Computed values

[PBEsol+D4] B1 ZnO, uniaxial [111] strain of -0.5%: volume = 9.5 Å^3/atom; vs measured: unstrained ZnO (P63mc): volume = 11.90 Å³/atom (293 K, diffraction)
[HSE06] orthorhombic ZrTaAu8 (space group No. 65): volume = 17.9 Å^3/atom
[SevenNet-0 (machine-learned potential)] MgMnPt2 (space group Pmmm): volume = 15.8 Å^3/atom
[PBEsol] rhombohedral GeHfO3 (space group No. 160): bulk modulus B0 = 125 GPa